Task: estimate the vdW-DF-cx result for the orthorhombic Mo₂RhNi (110) surface (Pmmm, orthorhombic) (4.4 Å film).
Answer: work function 4.72 eV

In experiments on Y2C (R-3m), the work function is 2.9 eV (polycrystal, photoelectron spectroscopy).
Task: estimate the MS0 result for the (001) face of cubic diyttrium carbide (Y₂C) (Fd-3m, cubic) (12.8 Å film).
Answer: work function 2.83 eV